{"compound": "LiAlI4", "space_group": "I-4", "system": "-1% biaxial strain in the (100) plane", "method": "HSE06", "remark": "without LO-TO splitting", "highest-frequency Γ mode without LO–TO splitting [cm-1]": 341}
{"compound": "SrRuRhAs2", "space_group": "I-4m2", "method": "GGA-PBEsol", "formation energy from the elements [eV per atom]": -0.76}
{"compound": "CaS", "space_group": "R3m", "method": "GW (G₀W₀@r2SCAN)", "calculated electronic band gap [eV]": 4.54, "lab value": "CaS (Fm-3m): band gap = 4.4 eV (indirect)"}
{"compound": "TaV2 Laves phase", "space_group": "Fd-3m", "system": "-3% uniaxial strain along [110]", "method": "mBEEF", "calculated electronic band gap [eV]": 0.00, "lab value": "unstrained TaV2 (C-15, Fd-3m): band gap = 0 eV (a metal, no gap)"}
{"compound": "BaZrV2O8", "space_group": "P-3m1", "method": "r²SCAN", "remark": "doubtful", "m_h* (harmonic average over directions) [mₑ]": 2.111}
{"compound": "Pd2CuSn4", "space_group": "R-3m", "system": "-0.8% biaxial strain in the (10-10) plane", "method": "GGA-PBEsol", "remark": "without LO-TO splitting", "highest-frequency Γ mode without LO–TO splitting [cm-1]": 230}
{"compound": "Sc6Al2CN", "space_group": "Fm-3m", "system": "-2.4% uniaxial strain along [111]", "method": "r2SCAN+rVV10", "average DOS within approximately ±0.2 eV of the Fermi level [states/eV per atom]": 0.309, "E_strain [meV/atom]": 7.156, "uniaxial stress (+ tensile, − compressive) [GPa]": -5.377}
{"compound": "Ti2Al", "space_group": "Cmcm", "method": "GGA-PBEsol", "atomic volume [Å^3/atom]": 16.1}
{"compound": "Ag2ZnSiS2Se2", "space_group": "Fmm2", "method": "r²SCAN", "calculated density [g/cm^3]": 4.921, "mean nearest-neighbour distance [angstrom]": 2.311, "cell parameter a [angstrom]": 7.535, "length of lattice vector b [angstrom]": 7.776, "unit cell dimension c [angstrom]": 12.24, "average nearest-neighbor distance at the 4-coordinate Si site [angstrom]": 2.219}
{"compound": "TaPtAl", "space_group": "I4mm", "method": "GGA-PBEsol", "elastic-constant Debye temperature T_D [K]": 332.9}
{"compound": "Cu3SbSe4", "space_group": "P-43m", "system": "on the lattice of Cu3AsSe4", "method": "r²SCAN", "average DOS within approximately ±0.2 eV of the Fermi level [states/eV per atom]": 0.248}
{"compound": "BaO", "space_group": "P6_3/mmc", "system": "at 4 GPa", "method": "r²SCAN", "volumetric strain [%]": -5.619}
{"compound": "RbNaSe", "space_group": "P4/nmm", "method": "GGA-PBEsol", "formation energy from the elements [eV per atom]": -1.09}
{"compound": "TiSnS4", "space_group": "I-4", "method": "GGA-PBEsol", "stiffness matrix element C13 [GPa]": 15.38, "stiffness matrix element C33 [GPa]": 35.92, "stiffness matrix element C44 [GPa]": 13.79, "ν_VRH": 0.228, "polycrystalline P-wave velocity [km/s]": 2.916, "polycrystalline transverse sound velocity [km/s]": 1.731}
{"compound": "Mg2PtPd", "space_group": "P4/mmm", "method": "GGA-PBEsol", "formation energy from the elements [eV per atom]": -0.76}
{"compound": "Zr2NiZn", "space_group": "P4/mmm", "method": "HSE12s", "bulk modulus K [GPa]": 124}
{"compound": "Cs2TlCl3", "space_group": "Immm", "system": "+1.5% biaxial strain in the (001) plane", "method": "GGA-PBEsol", "calculated direct band gap [eV]": 4.034}
{"compound": "Pb2Ge3C", "space_group": "Cm", "method": "r²SCAN", "average DOS within approximately ±0.2 eV of the Fermi level [states/eV per atom]": 0.123}
{"compound": "15R-SiC", "space_group": "R3m", "system": "at 10 GPa", "method": "r2SCAN+D3(BJ)-ATM", "one-third of the trace of the high-frequency dielectric tensor": 6.517, "directionally averaged long-wavelength refractive index": 2.553, "optical birefringence (extraordinary minus ordinary)": 0.044, "lab value": "SiC (15-layer polytype, R3m): size of the birefringence = 0.0474 (doped, at 584 nm, interference fringes in a prism); SiC (15R, R3m) at ambient pressure: electronic permittivity = 6.52 (in the basal plane, 300 K), refractive index = 2.69 (at 589.5 nm, along c, 300 K)"}
{"compound": "ReNi8", "space_group": "I4/mmm", "method": "LDA", "formation energy from the elements [eV per atom]": -0.04}
{"compound": "BaLa2O2", "space_group": "I4/mmm", "method": "MACE-MPA-0 (machine-learned potential)", "remark": "without LO-TO splitting", "highest-frequency Γ mode without LO–TO splitting [cm-1]": 347}
{"compound": "CsAsN2", "space_group": "Fd-3m", "method": "HSE06", "softest optical mode frequency at q = 0 (negative if unstable) [cm-1]": -193.0}
{"compound": "In4AlPSb4", "space_group": "R3m", "method": "SevenNet-l3i5 (machine-learned potential)", "Hill shear modulus [GPa]": 14.42, "E_Hill [GPa]": 38.72, "stiffness matrix element C11 [GPa]": 58.84, "stiffness matrix element C12 [GPa]": 32.18, "stiffness matrix element C13 [GPa]": 27.67, "stiffness matrix element C33 [GPa]": 76.14}
{"compound": "Ti6CuSn2", "space_group": "P-62m", "method": "r²SCAN", "atomic volume [Å^3/atom]": 17.7}